| compound | space group | system | theory | result | experiment |
|---|---|---|---|---|---|
| GdHSe2 | Cmc21 | - | r2SCAN+rVV10 | E_f -1.30 eV/atom | - |
| pyrite-type PtSb2 | Pa-3 | - | PBE | cell volume per atom 23.5 Å3/atom | volume 22.28 Å³/atom (diffraction) |
| NaMn3O6 | Cmcm | - | r2SCAN+rVV10 | E_f -2.09 eV/atom | - |
| B4 Fe4 La1 | #86 | - | r2SCAN | cell volume per atom 11.0 Å3/atom | - |
| vacancy-ordered double perovskite cesium hexabromotellurate | - | element: Br | r2SCAN | main component V_zz of the bromine EFG tensor 37.20 10²¹ V/m²; EFG asymmetry parameter η at Br 0.00; ⁷⁹Br nuclear quadrupole coupling constant 277.7 MHz; pure quadrupole resonance frequency of Br-79 138.8 MHz | - |
| Cl3 Li1 Mg1 | #148 | - | DD-r2SCANH | difference between the lowest direct and fundamental band gaps (E_dir − E_g) in DD-r2SCANH 0.00 eV | - |
| sodium rhenate(VII) | #141 | - | HSE06 | theoretical smallest direct band-gap energy E_g,dir 5.56 eV | - |
| H6 Mn1 N2 S1 | #44 | - | r2SCAN+rVV10 | density 1.95 g cm⁻³; energy above the convex hull of competing phases 2 meV per atom; atomisation energy per atom 3.52 eV/atom | - |
| Co2 H6 Li1 Mg1 | #123 | - | r2SCAN | density 3.73 g cm⁻³; energy above the convex hull of competing phases 87 meV per atom; atomisation energy per atom 2.89 eV/atom; DOS at E_F 0.09 per eV per atom | - |
| sodium metaphosphate | #14 | - | r2SCAN | cell volume per atom 13.4 Å3/atom | NaPO3 (Pnma): volume 13.46 Å³/atom (diffraction) |
| As1 Mn2 Te1 Tl1 | #107 | - | HSE06 | theoretical smallest direct band-gap energy E_g,dir 1.62 eV; density 6.22 g cm⁻³ | - |
| Cd1 Cu6 O8 | #225 | - | r2SCAN | density 5.40 g cm⁻³; energy above the convex hull of competing phases 59 meV per atom; atomisation energy per atom 3.90 eV/atom; DOS at E_F 0.42 per eV per atom | - |